Simulation summary

With DFT-PBEsol, we obtain for Sc₂InBN₄ in P3m1, no. 156 (8 GPa) a volume of 12.1 Å³/atom.
With PET-OMAD-S+D3(BJ) (machine-learned potential), we obtain for RbCdI₃ in P6₃mc, no. 186 a volume of 37.1 Å³/atom.
With PET-OMat-S (machine-learned potential), we obtain for ordered Sn₀.₂₅Ge₀.₇₅S₀.₂₅Se₀.₇₅ in Pmm2, no. 25 (4 GPa) a volume of 22.2 Å³/atom.
Calculations on ordered Sc₀.₅Al₀.₅BN₂ in P1, no. 1 (P1-type order, 56% pairs of dissimilar atoms) with DFT-PBEsol (remark: doubtful: the cells may differ in a second way, such as a distortion that only some of them made, so their differences needn't come from the stated change) yield a density ρ of 2.871 g/cm³, an average nearest-neighbor distance ⟨d_NN⟩ of 1.578 angstrom, an a-axis lattice constant of 5.853 angstrom, a unit-cell parameter b of 7.240 angstrom and a cell parameter along the c axis of 7.286 angstrom.
With DFT-PBE, we obtain for ordered HfSn₀.₅Si₀.₅O₄ in I-4m2, no. 119 (ε_biax = +1% in the (001) plane) an energy difference ΔE with respect to the unstrained lattice of 2.582 meV per atom and an avg. in-plane stress (+ = tension) of 3.297 GPa.
Calculations on CsSnCl2Br in P4/mmm (+3% biaxial strain in the (001) plane, other dimensions held) with HSE06@PBE yield a calculated energy band gap of 1.52 eV. In the lab, unstrained CsSnCl2Br (alloy, Pm-3m) shows a band gap of 2.42 eV (diffuse reflectance).
Calculations on Pt5Ni3Ge2Si6 in Pm (+1.5% uniaxial strain along [100]) with AM05 yield a density of electronic states g(E) within roughly 0.4 eV on either side of the Fermi level of 0.308 states/eV per atom.
Calculations on MgGaAlO₄ in Imma, no. 74 with MACE-MPA-0+D3(BJ) (machine-learned potential) yield a volume of 10.0 Å³/atom.
With PET-OMat-S (machine-learned potential), we obtain for layered perovskite K₂MnF₄ a volume of 17.3 Å³/atom.
With PET-OMAD-S (machine-learned potential), we obtain for In2NP in P3m1 (+2.25% shear strain between [11-20] and [0001]) an energy difference ΔE with respect to the unstrained lattice of 0.874 meV per atom and a shear stress of 0.606 GPa.
With DFT-PBE, we obtain for GePb₂ in I-4m2, no. 119 a lowest optical-branch frequency at the BZ center (negative for an imaginary mode) of 13.33 cm-1.
Calculations on Cr2AlAs in P21 (-1.5% biaxial strain in the (100) plane) with PET-OMat-S (machine-learned potential) yield a volume of 13.5 Å³/atom.
Calculations on SrRuO3 in I4/mcm (-0.8% biaxial strain in the (001) plane) with PW91 yield a density of electronic states g(E) within roughly 0.2 eV on either side of the Fermi level of 0.456 states/eV per atom, a near-E_F spin polarization of -28.25 % and a maximum spin magnetic moment on a single atom of 1.191 Bohr magnetons. In the lab, unstrained SrRuO3 (Pnma) shows an ordered moment of 1.4 μB (for Ru, neutron powder diffraction).
With DFT-PBE, we obtain for ordered Sc₀.₇₅Ga₀.₂₅N in C2/m, no. 12 (6 GPa) a calculated energy band gap of 0.57 eV.
Calculations on cubic SrTiO3 in Pm-3m with GW (G₀W₀@PBE) yield a calculated energy band gap of 3.27 eV. When it is measured, the band gap is 3.2 eV (298 K).
Calculations on BeSeO₄ in I-4, no. 82 (cell parameters taken from BeSO₄) with DFT-PBEsol (remark: doubtful) yield a harmonic mean of the directional hole effective masses of 2.472 m_e.